{"compound": "SrBaSbI", "space_group": "R3m", "method": "r2SCAN", "calculated band gap [eV]": 1.4}
{"compound": "In4Ni2MgCa (0 1 0)", "space_group": "Amm2", "system": "4.2 Å thick film", "method": "r2SCAN+rVV10", "calculated band gap [eV]": 0.0}
{"compound": "Ru3TiSc2Si3", "space_group": "Amm2", "method": "HSE12", "calculated band gap [eV]": 0.0}
{"compound": "CsIO3", "space_group": "Pmn2_1", "method": "evGW0@r2SCAN", "calculated band gap [eV]": 5.3, "experiment": "CsIO3 (R3m): band gap 4.2 eV (powder)"}
{"compound": "Hf3Fe2Si4 (0 1 0)", "space_group": "C2/m", "system": "7.8 Å thick film", "method": "HSEsol", "calculated band gap [eV]": 0.0}
{"compound": "Ga2BaTe4", "space_group": "Cccm", "method": "HSE06", "calculated band gap [eV]": 1.4}
{"compound": "half-Heusler BiMgLi", "method": "PBEsol", "calculated band gap [eV]": 0.5, "experiment": "band gap 0.4 eV (antifluorite type)"}
{"compound": "SnBr2", "space_group": "P63/m", "system": "(10-10) surface, 14.3 Å film", "method": "HSE06", "calculated band gap [eV]": 3.3, "experiment": "bulk SnBr2 (Pnma): band gap 3.4 eV (powder, 300 K, diffuse reflectance)"}
{"compound": "SnAg4Sb (1 1 0)", "space_group": "P4/mmm", "system": "10.5 Å thick film", "method": "vdW-DF-cx", "calculated band gap [eV]": 0.0}
{"compound": "Sr2AsI (11-20)", "space_group": "R-3m", "system": "18.2 Å thick film", "method": "HSE06", "calculated band gap [eV]": 1.7}
{"compound": "Pt3Co8", "space_group": "C2/m", "method": "HSE06", "calculated band gap [eV]": 0.0}
{"compound": "Pb6Se5Te", "space_group": "C2/m", "system": "(010) surface, 13.1 Å film", "method": "LDA", "calculated band gap [eV]": 0.9}
{"compound": "Pd4PtMg (0 1 0)", "space_group": "Cmmm", "system": "11.6 Å thick film", "method": "r2SCAN+SOC", "calculated band gap [eV]": 0.0}
{"compound": "HfAs (0 0 1)", "space_group": "Cmcm", "system": "17.5 Å thick film", "method": "BEEF-vdW", "calculated band gap [eV]": 0.0}
{"compound": "PtZr2Si2 (1 0 0)", "space_group": "Immm", "system": "7.6 Å thick film", "method": "r2SCAN", "calculated band gap [eV]": 0.0}
{"compound": "ordered Sb2PTe0.5S1.5", "space_group": "Cm", "method": "r2SCAN+D3(BJ)", "calculated band gap [eV]": 0.3}
{"compound": "PtV3Zr2 (10-10)", "space_group": "P6_3/mmc", "system": "13.2 Å thick film", "method": "HSE06", "calculated band gap [eV]": 0.0}
{"compound": "ordered TaW0.5Mo1.5N2 (1 1 0)", "space_group": "P4mm", "system": "8.5 Å thick film", "method": "HSE06", "calculated band gap [eV]": 0.0}
{"compound": "chalcopyrite ZnSiAs2", "space_group": "I-42d", "method": "HSE06", "calculated band gap [eV]": 1.8, "experiment": "band gap 1.7 eV (chalcopyrite, 300 K, direct)"}
{"compound": "NiCo2Ta (1 0 0)", "space_group": "I-4m2", "system": "9.0 Å thick film", "method": "vdW-DF-cx", "calculated band gap [eV]": 0.0}
{"compound": "Pd2P", "space_group": "Fm-3m", "system": "(111) surface, 9.8 Å film", "method": "HSE06", "calculated band gap [eV]": 0.0}
{"compound": "TlKO2 (11-20)", "space_group": "R-3m", "system": "3.4 Å thick film", "method": "LDA", "calculated band gap [eV]": 1.6}
{"compound": "Pb2BaC2O6F2", "space_group": "R-3m", "system": "2D sheet, 1-layer", "method": "PBEsol", "calculated band gap [eV]": 3.9}
{"compound": "CsClF6 (11-20)", "space_group": "R-3m", "system": "14.3 Å thick film", "method": "PBEsol", "calculated band gap [eV]": 3.0}
{"compound": "ordered LaAl0.5Ga0.5O3", "space_group": "P2_1/c", "method": "HSE06", "calculated band gap [eV]": 5.4}
{"compound": "Zr2HfC3", "space_group": "I4/mmm", "method": "r2SCAN+D3(BJ)+SOC", "calculated band gap [eV]": 0.0}
{"compound": "AlSr", "space_group": "C2/m", "method": "LDA", "calculated band gap [eV]": 0.0}
{"compound": "AgCuPt2Mn4", "space_group": "C222", "method": "HSE06", "remark": "not the ground state", "calculated band gap [eV]": 0.0}
{"compound": "Al2MgB6 (10-10)", "space_group": "P6/mmm", "system": "18.2 Å thick film", "method": "WC", "calculated band gap [eV]": 0.0}
{"compound": "Ti2Se (1 0 0)", "space_group": "C2/m", "system": "20.6 Å thick film", "method": "LDA", "calculated band gap [eV]": 0.0}
{"compound": "Ag3Te2", "space_group": "P-421m", "system": "(001) surface, 10.2 Å film", "method": "HSE03", "calculated band gap [eV]": 0.0}
{"compound": "MnHfO4 (0 1 0)", "space_group": "P2/c", "system": "5.1 Å thick film", "method": "r2SCAN", "remark": "not the ground state", "calculated band gap [eV]": 1.4}